Relaxed structures from a DFT study of interstitial C in NbO2 (I41/a)

They can include metastable forms and reference structures, such as a clean host or a free molecule. Learned potentials proposed many of the starting structures, and made any amorphous part.

A periodic cell (CNb32O64, charge +1, net moment 1 μB), relaxed in HSE06 with forces of up to 0.14 eV/Å left:
97
Lattice="-6.8629 -6.8629 -2.9952 -6.8629 6.8629 -2.9952 0 0 -11.981" pbc="T T T"
O -11.944 0.197 -16.467
Nb -8.454 5.163 -15.118
O -7.026 -5.106 -14.98
O -10.614 -1.739 -15.003
O -10.074 1.742 -14.948
O -7.019 1.733 -14.921
Nb -8.644 -1.741 -14.775
Nb -5.131 -1.565 -13.594
Nb -8.551 1.831 -13.645
Nb -5.003 4.988 -13.583
O -8.584 -0.213 -13.457
O -11.937 0.333 -13.488
O -5.097 0.319 -13.461
O -5.113 3.111 -13.459
O -8.575 3.8 -13.451
O -5.108 -3.605 -13.402
O -8.567 -3.252 -13.381
Nb -5.27 -5.164 -12.152
Nb -8.608 -1.69 -12.084
O -7.174 1.644 -12.063
O -7.186 -5.191 -11.956
O -10.587 -1.712 -12.032
O -6.529 -1.729 -11.976
O -3.636 -1.711 -11.991
O -9.941 1.678 -12.031
O -3.222 1.709 -12.015
O -6.358 5.215 -12.011
Nb -11.854 1.705 -11.796
Nb -5.288 1.713 -11.799
Nb -5.038 -1.884 -10.654
Nb -1.707 1.591 -10.653
O -5.113 -3.775 -10.478
O -8.549 -3.109 -10.461
O -8.501 -0.317 -10.48
O -1.654 -0.346 -10.457
O -11.948 0.174 -10.512
O -5.134 0.194 -10.506
O -5.098 3.239 -10.481
O -9.458 3.702 -10.497
C -8.042 3.735 -10.48
Nb -5.318 5.303 -10.417
Nb -8.569 -5.011 -10.345
Nb -8.584 1.659 -10.326
O -6.455 -1.721 -9.203
Nb -5.028 1.696 -9.17
O -7.03 -5.203 -9.064
O -3.89 -1.636 -9.067
O -3.082 1.649 -8.964
O -10.423 -1.718 -8.946
Nb -1.862 -1.739 -8.866
O -7.027 1.631 -8.902
O -10.106 1.664 -8.896
O -6.422 5.215 -8.945
Nb -8.378 -1.694 -8.763
Nb -11.959 -1.564 -7.649
Nb -8.555 1.82 -7.644
O -5.225 -3.616 -7.489
O -8.509 -3.31 -7.457
Nb -5.475 -1.568 -7.476
O -1.721 -0.317 -7.457
O -5.207 0.298 -7.454
O -5.101 3.098 -7.508
O -8.586 3.805 -7.465
O -8.573 -0.12 -7.399
O -12.002 0.315 -7.418
Nb -5.022 4.987 -7.32
Nb -5.255 -5.161 -6.164
Nb -8.419 -1.724 -6.203
Nb -1.92 -1.785 -6.056
O -6.572 5.13 -6.092
O -7.169 -5.205 -5.962
O -10.555 -1.728 -5.99
O -3.228 1.688 -6.043
O -9.926 1.775 -5.957
O -7.169 1.768 -5.975
O -3.918 -1.648 -5.933
O -6.498 -1.71 -5.783
Nb -11.836 1.733 -5.807
Nb -5.255 1.717 -5.799
Nb -8.507 5.154 -5.771
Nb -1.685 1.578 -4.675
O -5.134 -3.778 -4.495
O -8.585 -3.089 -4.499
O -1.693 -0.361 -4.495
O -8.57 -0.343 -4.461
O -5.177 0.203 -4.47
O -8.518 3.639 -4.464
O -5.125 3.262 -4.433
Nb -8.548 -4.984 -4.319
Nb -5.115 -1.884 -4.293
Nb -8.546 1.545 -4.314
Nb -4.967 1.713 -3.166
O -6.655 -1.745 -2.994
O -3.603 -1.72 -3.016
O -3.066 1.689 -2.973
O -6.478 5.141 -2.924
O -1.67 -0.187 -1.485

A periodic cell (CNb32O64, charge +3, net moment 1 μB), relaxed in HSE06 with forces of up to 0.12 eV/Å left:
97
Lattice="-6.8629 -6.8629 -2.9952 -6.8629 6.8629 -2.9952 0 0 -11.981" pbc="T T T"
O -11.97 0.387 -16.501
Nb -12.026 -1.533 -16.343
O -10.538 -1.795 -15.062
O -7.058 -5.071 -14.973
O -9.836 1.787 -14.975
Nb -11.944 1.664 -14.793
Nb -8.595 -1.73 -14.728
O -7.224 1.71 -14.729
Nb -5.138 -1.788 -13.636
C -12.639 0.161 -13.463
O -5.184 0.287 -13.473
O -5.147 3.166 -13.516
O -8.576 3.793 -13.502
O -5.162 -3.741 -13.36
O -8.666 -3.254 -13.38
O -8.617 -0.213 -13.428
O -11.233 0.225 -13.421
Nb -8.771 1.923 -13.392
Nb -5.316 1.808 -12.197
Nb -8.459 -1.717 -12.092
Nb -1.85 -1.674 -12.11
O -6.636 4.954 -12.115
O -7.255 -5.054 -11.973
O -6.577 -1.723 -11.978
O -3.735 -1.705 -12.004
O -7.26 1.706 -11.997
O -3.249 1.718 -12.006
O -10.683 -1.848 -11.925
O -9.975 1.842 -11.911
Nb -8.547 5.15 -11.739
O -5.138 0.353 -10.709
Nb -1.73 1.586 -10.704
Nb -8.504 -4.982 -10.583
O -5.217 2.939 -10.567
Nb -5.165 5.045 -10.611
O -5.217 -3.672 -10.488
O -8.688 -0.344 -10.507
O -12.071 0.286 -10.493
O -8.535 3.602 -10.478
O -8.699 -3.091 -10.424
O -1.676 -0.318 -10.446
Nb -5.18 -1.601 -10.285
Nb -8.61 1.567 -10.301
Nb -5.202 -5.194 -9.156
O -3.589 -1.754 -9.051
O -7.383 -5.049 -8.967
O -10.725 -1.671 -8.966
O -6.776 -1.674 -9.015
Nb -5.08 1.321 -9.006
O -7.052 1.616 -8.957
O -10.148 1.714 -8.998
O -3.137 1.63 -8.915
O -6.551 4.934 -8.872
Nb -8.692 -1.691 -8.768
Nb -5.159 -1.601 -7.708
Nb -8.619 1.859 -7.696
Nb -5.163 4.863 -7.598
O -5.251 -3.752 -7.503
O -12.037 0.439 -7.529
O -8.687 -3.196 -7.422
Nb -11.988 -1.549 -7.367
O -8.676 -0.17 -7.391
O -1.721 -0.196 -7.4
O -5.125 3 -7.439
O -8.581 3.757 -7.417
O -5.123 0.336 -7.295
Nb -5.334 -5.173 -6.232
Nb -8.418 -1.698 -6.109
Nb -1.842 -1.749 -6.103
O -7.224 1.715 -6.143
O -7.265 -5.143 -6.037
O -3.732 -1.796 -6.024
O -6.543 -1.725 -6.023
O -10.661 -1.615 -6.018
Nb -11.803 1.911 -6.01
O -6.467 5.162 -5.98
O -3.117 1.704 -5.93
O -9.925 1.79 -5.924
Nb -8.456 5.146 -5.784
Nb -5.29 1.714 -5.714
O -5.162 -3.812 -4.654
O -8.61 -3.08 -4.528
O -1.685 -0.349 -4.473
O -5.117 0.099 -4.501
Nb -8.212 1.588 -4.46
Nb -1.927 1.555 -4.471
O -5.163 3.307 -4.48
O -8.526 -0.281 -4.439
O -8.437 3.641 -4.431
Nb -8.588 -4.978 -4.323
Nb -5.101 -1.832 -4.329
Nb -5.275 1.706 -3.185
O -6.66 -1.781 -3.054
O -3.578 -1.741 -2.981
O -3.149 1.685 -3.004
O -6.506 5.25 -3.031
O -1.662 -0.175 -1.526

A periodic cell (CNb32O64, charge +6), relaxed in DD-RSH-CAM with forces of up to 0.16 eV/Å left:
97
Lattice="-6.8629 -6.8629 -2.9952 -6.8629 6.8629 -2.9952 0 0 -11.981" pbc="T T T"
O -11.876 0.307 -16.485
Nb -8.469 5.133 -15.184
O -7.007 -5.137 -14.955
Nb -8.597 -2.036 -14.97
O -7.143 1.726 -14.983
O -10.563 -1.891 -14.924
O -9.917 1.676 -14.911
Nb -11.926 1.687 -14.783
O -6.519 5.174 -14.788
O -5.147 0.356 -13.712
Nb -8.588 -5.112 -13.598
Nb -8.426 1.825 -13.624
Nb -4.996 4.939 -13.594
O -8.615 -0.4 -13.519
O -5.099 3.06 -13.51
O -5.07 -3.766 -13.438
O -11.932 0.214 -13.425
O -8.54 3.724 -13.425
Nb -5.112 -1.592 -13.312
O -8.612 -3.094 -13.234
O -7.229 1.549 -12.119
Nb -11.946 1.732 -12.127
O -7.101 -5.186 -11.967
O -6.694 -1.667 -11.995
O -3.523 -1.722 -11.952
Nb -8.618 -1.506 -12.006
Nb -5.199 1.355 -12.022
O -9.918 1.687 -11.994
O -6.263 5.204 -12.007
O -10.668 -1.69 -11.922
O -3.301 1.598 -11.945
Nb -5.109 -1.542 -10.744
Nb -8.441 -4.935 -10.574
O -5.097 -3.664 -10.489
O -8.567 -3.094 -10.477
O -8.563 -0.324 -10.478
C -8.081 3.784 -10.543
O -9.476 3.853 -10.506
Nb -5.292 5 -10.464
O -1.687 -0.306 -10.427
O -11.97 0.405 -10.404
Nb -8.693 1.765 -10.376
O -5.171 3.006 -10.399
Nb -11.876 -1.579 -10.335
O -5.228 0.407 -10.33
O -6.46 -1.73 -9.181
O -7.2 -5.184 -9.115
O -3.892 -1.585 -9.074
Nb -1.957 -1.656 -9.026
O -10.545 -1.644 -8.985
O -7.155 1.704 -8.982
O -9.872 1.755 -8.972
O -3.131 1.691 -8.931
O -6.362 5.201 -8.944
Nb -8.39 -1.721 -8.771
Nb -5.128 1.815 -8.811
O -8.516 -0.134 -7.552
O -8.614 -3.325 -7.543
Nb -5.453 -1.672 -7.5
O -1.756 -0.471 -7.506
O -5.23 0.278 -7.489
O -12.014 0.42 -7.51
O -5.106 3.162 -7.464
O -8.523 3.808 -7.528
O -5.247 -3.766 -7.442
Nb -11.997 -1.608 -7.383
Nb -8.462 1.766 -7.316
Nb -8.405 -1.731 -6.235
O -3.008 1.621 -6.212
O -10.004 1.761 -6.065
O -6.514 5.216 -6.099
O -7.233 -5.147 -5.981
Nb -5.4 -5.06 -5.956
Nb -1.878 -1.799 -6.004
O -10.477 -1.65 -6.017
O -3.918 -1.694 -5.877
O -7.011 1.724 -5.946
O -6.462 -1.771 -5.802
Nb -4.975 1.714 -5.788
Nb -8.481 5.148 -5.81
Nb -11.945 1.706 -5.746
O -8.563 -3.096 -4.639
Nb -8.538 1.479 -4.64
O -5.107 3.344 -4.564
O -5.131 -3.836 -4.494
O -1.751 -0.333 -4.544
O -5.149 0.161 -4.455
Nb -2.021 1.604 -4.486
O -8.497 3.607 -4.502
O -8.533 -0.409 -4.448
Nb -5.078 -1.743 -4.285
Nb -8.578 -5.03 -4.2
Nb -4.954 1.763 -3.24
O -6.572 -1.882 -2.959
O -3.652 -1.785 -2.983
O -3.04 1.694 -2.817
O -1.65 -0.196 -1.492

A periodic cell (CNb32O64, charge +4), relaxed in DD-RSH-CAM with forces of up to 0.16 eV/Å left:
97
Lattice="-6.8629 -6.8629 -2.9952 -6.8629 6.8629 -2.9952 0 0 -11.981" pbc="T T T"
O -11.923 0.393 -16.514
Nb -8.535 5.18 -15.193
O -7.084 -5.145 -14.991
O -10.572 -1.693 -14.97
O -9.804 1.666 -15.02
Nb -8.678 -1.732 -14.848
O -7.225 1.745 -14.762
O -6.602 5.255 -14.84
O -11.966 0.265 -13.6
Nb -5.081 5.009 -13.562
O -5.104 -3.771 -13.524
O -8.59 -3.252 -13.462
O -8.537 -0.221 -13.515
O -5.178 0.285 -13.535
O -5.152 3.14 -13.495
O -8.584 3.785 -13.466
Nb -5.123 -1.591 -13.404
Nb -8.818 1.899 -13.432
Nb -12.006 -1.667 -13.253
Nb -8.552 -1.707 -12.209
O -3.257 1.711 -12.065
O -7.224 -5.199 -11.99
O -6.617 -1.733 -11.979
O -3.612 -1.61 -11.989
O -7.202 1.712 -12.025
Nb -5.142 -5.043 -11.855
O -10.491 -1.676 -11.872
O -9.913 1.519 -11.912
O -6.513 5.186 -11.945
Nb -5.282 1.707 -11.838
Nb -8.415 5.158 -11.833
Nb -5.107 -1.761 -10.692
Nb -1.73 1.56 -10.69
Nb -8.501 -4.994 -10.577
O -5.108 3.256 -10.577
O -8.589 3.603 -10.569
O -8.478 -0.365 -10.49
O -5.914 -3.754 -10.414
O -8.577 -3.114 -10.418
O -1.74 -0.323 -10.444
O -5.064 0.243 -10.415
O -12.027 0.337 -10.385
C -4.504 -3.697 -10.313
Nb -8.54 1.534 -10.324
Nb -5.196 -5.188 -9.098
Nb -5.055 1.776 -9.139
O -7.33 -5.291 -8.98
O -10.087 1.696 -9.015
O -10.576 -1.639 -8.923
O -6.466 -1.645 -8.901
O -7.004 1.766 -8.93
O -3.087 1.756 -8.908
O -6.685 5.146 -8.919
Nb -8.679 -1.696 -8.836
O -3.739 -1.607 -8.837
Nb -8.571 1.838 -7.707
Nb -5.114 -1.465 -7.599
Nb -5.152 5.05 -7.583
O -5.209 -3.831 -7.477
O -8.517 -3.218 -7.505
O -1.774 -0.231 -7.46
O -8.587 3.759 -7.477
O -8.501 -0.189 -7.428
O -11.996 0.405 -7.432
O -5.109 0.4 -7.444
O -5.099 3.172 -7.432
Nb -11.955 -1.606 -7.275
Nb -1.816 -1.766 -6.177
Nb -8.425 -1.733 -6.178
Nb -5.277 -5.107 -6.11
O -7.171 1.756 -6.149
O -7.248 -5.175 -6.05
O -6.434 -1.756 -6.004
O -3.819 -1.799 -6.007
O -9.86 1.713 -5.977
O -3.061 1.734 -5.954
O -6.51 5.205 -5.962
O -10.438 -1.644 -5.91
Nb -11.741 1.685 -5.879
Nb -8.403 5.126 -5.861
Nb -5.234 1.75 -5.75
O -8.551 -3.101 -4.55
O -5.125 -3.863 -4.514
O -1.786 -0.386 -4.496
O -8.404 -0.311 -4.491
O -5.113 0.114 -4.519
Nb -1.875 1.519 -4.457
Nb -8.172 1.568 -4.486
O -5.154 3.337 -4.489
O -8.484 3.62 -4.493
Nb -8.576 -5.016 -4.323
Nb -5.11 -1.803 -4.343
Nb -5.256 1.718 -3.195
O -6.519 -1.817 -3.051
O -3.727 -1.813 -3.027
O -3.13 1.723 -3.048
O -1.715 -0.194 -1.605

A periodic cell (CNb32O64, charge +2), relaxed in DD-RSH-CAM with forces of up to 0.11 eV/Å left:
97
Lattice="-6.8629 -6.8629 -2.9952 -6.8629 6.8629 -2.9952 0 0 -11.981" pbc="T T T"
Nb -12.028 -1.639 -16.599
O -11.97 0.362 -16.521
O -7.088 -5.149 -14.986
O -10.652 -1.801 -14.992
O -9.84 1.807 -14.99
Nb -8.73 -1.739 -14.784
Nb -11.967 1.716 -14.811
O -7.222 1.723 -14.759
O -5.136 -3.762 -13.566
Nb -5.175 -1.599 -13.618
C -12.624 0.204 -13.582
O -8.598 -0.21 -13.474
O -11.231 0.274 -13.495
O -5.186 0.32 -13.512
O -5.155 3.116 -13.52
O -8.585 3.777 -13.51
O -8.654 -3.253 -13.419
Nb -8.762 1.908 -13.426
Nb -1.873 -1.685 -12.153
Nb -12.035 1.657 -12.154
Nb -8.474 -1.713 -12.147
Nb -5.317 1.896 -12.06
O -6.538 4.988 -12.066
O -7.261 -5.024 -12.002
O -6.553 -1.733 -11.972
O -3.778 -1.719 -11.982
O -7.237 1.716 -12.018
O -3.266 1.715 -12.014
O -10.523 -1.777 -11.866
O -9.959 1.811 -11.936
Nb -8.448 5.143 -11.798
O -5.149 0.366 -10.701
Nb -1.741 1.58 -10.706
Nb -8.487 -4.982 -10.58
O -8.615 -0.321 -10.528
O -1.722 -0.314 -10.457
O -5.21 2.988 -10.533
O -8.543 3.597 -10.535
O -5.219 -3.673 -10.439
O -8.647 -3.113 -10.435
O -12.074 0.34 -10.448
Nb -5.164 -1.586 -10.265
Nb -8.602 1.569 -10.305
Nb -5.181 5.11 -10.259
O -7.375 -5.093 -8.983
O -3.576 -1.756 -9.019
O -10.667 -1.652 -8.976
O -6.748 -1.676 -9.006
Nb -5.068 1.33 -8.964
O -7.037 1.642 -8.98
O -10.14 1.708 -8.989
O -3.143 1.647 -8.919
Nb -8.718 -1.689 -8.792
O -6.691 4.979 -8.839
Nb -5.146 -1.604 -7.689
Nb -8.601 1.848 -7.704
Nb -5.155 4.88 -7.58
O -5.242 -3.781 -7.469
O -8.633 -3.208 -7.453
O -12.03 0.422 -7.473
O -5.12 3.008 -7.47
O -8.604 -0.175 -7.402
O -1.729 -0.206 -7.448
O -8.615 3.733 -7.429
Nb -12.003 -1.587 -7.294
O -5.125 0.327 -7.276
Nb -5.318 -5.156 -6.174
Nb -1.837 -1.76 -6.161
Nb -8.436 -1.718 -6.146
O -7.208 1.728 -6.144
O -7.255 -5.154 -6.03
O -3.757 -1.811 -5.993
O -6.527 -1.745 -5.983
O -6.519 5.178 -5.98
O -10.5 -1.644 -5.91
O -9.907 1.718 -5.943
O -3.102 1.716 -5.932
Nb -11.787 1.787 -5.932
Nb -8.444 5.13 -5.819
Nb -5.272 1.73 -5.728
O -5.15 -3.86 -4.48
O -8.603 -3.109 -4.529
O -1.745 -0.343 -4.48
O -5.134 0.119 -4.498
Nb -1.913 1.546 -4.467
Nb -8.217 1.587 -4.483
O -5.172 3.33 -4.47
O -8.483 3.628 -4.461
O -8.502 -0.273 -4.431
Nb -8.595 -5.001 -4.323
Nb -5.144 -1.79 -4.33
Nb -5.27 1.713 -3.202
O -6.677 -1.813 -3.023
O -3.648 -1.787 -2.988
O -3.153 1.709 -3.031
O -6.666 5.227 -2.932
O -1.736 -0.186 -1.569

A periodic cell (CNb32O64), relaxed in DD-RSH-CAM with forces of up to 0.11 eV/Å left:
97
Lattice="-6.8629 -6.8629 -2.9952 -6.8629 6.8629 -2.9952 0 0 -11.981" pbc="T T T"
O -11.858 0.238 -16.519
O -7.061 -5.137 -15.052
O -10.699 -1.677 -14.992
O -7.06 1.718 -14.989
O -10.089 1.768 -14.969
Nb -8.77 -1.785 -14.81
Nb -5.17 -1.532 -13.658
Nb -8.567 1.749 -13.683
O -5.224 -3.608 -13.48
O -8.562 -3.288 -13.497
O -11.977 0.334 -13.484
O -5.149 0.373 -13.455
O -5.224 3.151 -13.515
O -8.659 3.74 -13.496
O -8.58 -0.229 -13.444
Nb -5.51 5.17 -13.359
C -7.402 6.249 -13.449
Nb -11.983 -1.559 -13.223
Nb -5.261 -5.102 -12.156
Nb -8.404 -1.779 -12.173
O -3.791 -1.866 -12.144
O -6.473 -1.72 -11.962
O -9.967 1.728 -12.011
O -3.18 1.669 -12.032
O -7.185 1.773 -12.015
O -7.188 -5.175 -11.935
O -10.421 -1.741 -11.9
Nb -1.674 -1.627 -11.943
Nb -11.875 1.725 -11.819
Nb -5.258 1.781 -11.845
O -6.501 4.932 -11.722
Nb -1.664 1.188 -10.569
O -5.109 -3.713 -10.506
Nb -4.816 -1.78 -10.534
O -2.758 -0.588 -10.495
O -12.003 0.193 -10.467
O -5.205 0.223 -10.535
O -4.995 3.233 -10.476
O -8.6 3.765 -10.534
Nb -8.575 -5.002 -10.361
O -8.539 -3.125 -10.44
O -8.524 -0.265 -10.448
Nb -8.571 1.646 -10.376
O -6.469 -1.7 -9.202
Nb -5.009 1.708 -9.18
O -7.058 -5.216 -9.066
O -10.544 -1.714 -8.973
Nb -1.748 -1.631 -8.981
O -3.066 1.604 -8.955
O -10.124 1.752 -9.017
O -7.031 1.76 -8.988
O -3.928 -1.833 -8.852
O -6.637 5.119 -8.922
Nb -8.429 -1.691 -8.786
Nb -8.588 1.755 -7.73
Nb -5.094 4.97 -7.627
O -5.29 -3.622 -7.477
Nb -11.789 -1.553 -7.498
Nb -5.552 -1.596 -7.482
O -1.758 -0.407 -7.518
O -5.234 0.26 -7.496
O -11.963 0.351 -7.504
O -5.108 3.068 -7.484
O -8.556 -3.294 -7.439
O -8.606 -0.135 -7.42
O -8.526 3.656 -7.359
Nb -5.297 -5.153 -6.172
Nb -8.49 -1.718 -6.188
O -3.23 1.636 -6.077
Nb -8.408 5.114 -6.07
O -7.222 -5.212 -5.951
O -10.624 -1.694 -6.046
O -7.179 1.72 -6.002
O -9.96 1.813 -6.009
O -6.447 5.163 -5.981
Nb -1.921 -1.792 -5.905
O -3.798 -1.742 -5.944
O -6.551 -1.708 -5.796
Nb -5.283 1.687 -5.799
Nb -11.871 1.763 -5.829
Nb -1.722 1.657 -4.711
O -5.037 3.216 -4.551
O -5.155 -3.761 -4.521
O -8.619 -3.162 -4.468
O -8.622 -0.271 -4.507
O -5.128 0.189 -4.499
O -8.473 3.806 -4.46
O -1.673 -0.282 -4.439
Nb -8.578 1.619 -4.382
Nb -8.562 -5.087 -4.318
Nb -5.156 -1.859 -4.257
O -6.383 5.026 -3.185
Nb -4.99 1.759 -3.142
O -6.71 -1.696 -3.011
O -3.612 -1.706 -2.966
O -3.073 1.658 -2.976
O -1.694 -0.396 -1.485

A periodic cell (CNb32O64, charge +1, net moment 1 μB), relaxed in DD-RSH-CAM with forces of up to 0.11 eV/Å left:
97
Lattice="-6.8629 -6.8629 -2.9952 -6.8629 6.8629 -2.9952 0 0 -11.981" pbc="T T T"
O -11.942 0.203 -16.469
Nb -8.462 5.16 -15.123
O -7.03 -5.11 -14.982
O -10.596 -1.739 -15.012
O -10.067 1.74 -14.943
O -7.023 1.733 -14.913
Nb -8.639 -1.738 -14.785
Nb -5.127 -1.568 -13.585
Nb -8.55 1.831 -13.639
Nb -5.01 4.988 -13.58
O -8.583 -0.217 -13.454
O -11.936 0.332 -13.488
O -5.097 0.31 -13.461
O -5.107 3.116 -13.464
O -8.576 3.798 -13.451
O -5.11 -3.611 -13.394
O -8.565 -3.242 -13.392
Nb -12.156 -1.56 -13.412
Nb -5.265 -5.166 -12.152
Nb -8.606 -1.695 -12.087
O -7.167 1.647 -12.063
O -7.18 -5.19 -11.958
O -10.58 -1.713 -12.023
O -6.535 -1.728 -11.972
O -3.638 -1.715 -11.978
O -9.945 1.682 -12.026
O -3.217 1.709 -12.018
O -6.322 5.212 -12.006
Nb -11.859 1.705 -11.797
Nb -5.284 1.712 -11.8
Nb -5.051 -1.882 -10.657
Nb -1.707 1.595 -10.655
O -5.116 -3.769 -10.481
O -8.55 -3.114 -10.461
O -8.502 -0.316 -10.479
O -1.662 -0.341 -10.459
O -11.947 0.181 -10.514
O -5.132 0.197 -10.503
O -5.093 3.232 -10.483
O -9.457 3.707 -10.495
C -8.06 3.739 -10.487
Nb -8.57 -5.011 -10.35
Nb -8.588 1.648 -10.324
O -6.458 -1.72 -9.195
Nb -5.031 1.698 -9.171
O -7.038 -5.201 -9.066
O -3.901 -1.643 -9.068
O -3.085 1.656 -8.967
O -6.394 5.209 -8.953
O -10.435 -1.716 -8.941
Nb -1.889 -1.734 -8.876
O -7.03 1.641 -8.898
O -10.103 1.67 -8.889
Nb -8.387 -1.697 -8.759
Nb -11.964 -1.564 -7.631
Nb -8.555 1.815 -7.639
O -5.225 -3.622 -7.49
O -8.509 -3.31 -7.459
Nb -5.472 -1.568 -7.477
O -1.731 -0.323 -7.46
O -5.21 0.295 -7.455
O -5.096 3.109 -7.504
O -8.588 3.806 -7.474
O -8.567 -0.122 -7.397
O -12.003 0.309 -7.415
Nb -5.026 4.992 -7.315
Nb -5.252 -5.16 -6.164
Nb -8.425 -1.726 -6.204
Nb -1.93 -1.779 -6.057
O -6.57 5.132 -6.092
O -7.164 -5.204 -5.964
O -10.554 -1.728 -5.987
O -3.222 1.69 -6.047
O -9.932 1.772 -5.955
O -7.162 1.767 -5.975
O -3.925 -1.655 -5.93
O -6.498 -1.713 -5.789
Nb -11.838 1.731 -5.807
Nb -5.249 1.718 -5.797
Nb -8.507 5.153 -5.777
Nb -1.685 1.579 -4.669
O -5.135 -3.775 -4.493
O -8.577 -3.098 -4.501
O -1.696 -0.357 -4.503
O -8.561 -0.334 -4.46
O -5.173 0.206 -4.473
O -8.517 3.642 -4.471
O -5.128 3.258 -4.429
Nb -8.548 -4.989 -4.319
Nb -5.116 -1.883 -4.3
Nb -8.546 1.551 -4.313
Nb -4.971 1.712 -3.168
O -6.643 -1.744 -2.998
O -3.609 -1.725 -3.022
O -3.073 1.689 -2.973
O -6.486 5.139 -2.911
O -1.672 -0.193 -1.492

A periodic cell (CNb32O64, charge +3, net moment 1 μB), relaxed in DD-RSH-CAM with forces of up to 0.12 eV/Å left:
97
Lattice="-6.8629 -6.8629 -2.9952 -6.8629 6.8629 -2.9952 0 0 -11.981" pbc="T T T"
O -11.972 0.368 -16.475
Nb -12.025 -1.538 -16.34
O -10.54 -1.795 -15.06
O -7.065 -5.085 -14.972
O -9.832 1.788 -14.975
Nb -11.94 1.688 -14.795
Nb -8.595 -1.733 -14.736
O -7.227 1.706 -14.746
Nb -5.145 -1.781 -13.619
C -12.621 0.173 -13.454
O -5.185 0.287 -13.467
O -5.152 3.141 -13.515
O -8.579 3.789 -13.51
O -5.156 -3.713 -13.377
O -8.664 -3.246 -13.381
O -8.619 -0.219 -13.438
O -11.237 0.24 -13.429
Nb -8.753 1.921 -13.396
Nb -5.306 1.808 -12.184
Nb -8.458 -1.713 -12.092
Nb -1.857 -1.671 -12.109
O -6.631 4.965 -12.11
O -7.263 -5.052 -11.969
O -6.583 -1.712 -11.968
O -3.733 -1.694 -12
O -7.254 1.708 -12.009
O -3.244 1.717 -12.006
O -10.692 -1.835 -11.915
O -9.962 1.84 -11.923
Nb -8.545 5.151 -11.745
O -5.14 0.354 -10.696
Nb -1.731 1.589 -10.699
Nb -8.501 -4.986 -10.575
O -5.218 2.944 -10.574
Nb -5.16 5.05 -10.598
O -5.216 -3.659 -10.485
O -8.681 -0.336 -10.51
O -1.678 -0.313 -10.451
O -12.072 0.326 -10.486
O -8.537 3.609 -10.484
O -8.694 -3.092 -10.432
Nb -5.177 -1.602 -10.274
Nb -8.605 1.575 -10.297
Nb -5.181 -5.176 -9.155
O -7.394 -5.05 -8.975
O -10.732 -1.678 -8.965
O -6.772 -1.666 -9.008
O -3.59 -1.745 -9.045
Nb -5.078 1.321 -9.004
O -7.051 1.618 -8.957
O -10.138 1.722 -8.996
O -3.144 1.629 -8.908
O -6.552 4.943 -8.862
Nb -8.687 -1.69 -8.78
Nb -5.156 -1.603 -7.704
Nb -8.614 1.852 -7.698
O -12.04 0.418 -7.558
Nb -5.168 4.86 -7.59
O -5.246 -3.756 -7.5
O -8.69 -3.188 -7.429
Nb -11.991 -1.573 -7.367
O -8.675 -0.18 -7.394
O -1.723 -0.203 -7.406
O -5.129 3.011 -7.435
O -8.588 3.75 -7.422
O -5.13 0.338 -7.303
Nb -5.33 -5.163 -6.21
Nb -8.416 -1.704 -6.115
Nb -1.843 -1.748 -6.105
O -7.226 1.714 -6.135
O -7.268 -5.14 -6.043
O -3.73 -1.79 -6.024
O -6.549 -1.723 -6.028
O -10.674 -1.62 -6.017
Nb -11.797 1.843 -6.007
O -6.476 5.153 -5.979
O -3.113 1.705 -5.921
O -9.917 1.771 -5.924
Nb -8.467 5.139 -5.792
Nb -5.285 1.709 -5.717
O -5.165 -3.792 -4.635
O -8.604 -3.091 -4.534
O -1.701 -0.348 -4.474
O -5.125 0.098 -4.519
Nb -8.226 1.584 -4.464
Nb -1.919 1.553 -4.467
O -5.171 3.294 -4.478
O -8.518 -0.283 -4.445
O -8.439 3.65 -4.434
Nb -8.588 -4.986 -4.324
Nb -5.107 -1.827 -4.332
Nb -5.273 1.691 -3.184
O -6.652 -1.782 -3.054
O -3.601 -1.755 -2.98
O -3.148 1.681 -3.01
O -6.497 5.25 -3.029
O -1.664 -0.184 -1.538
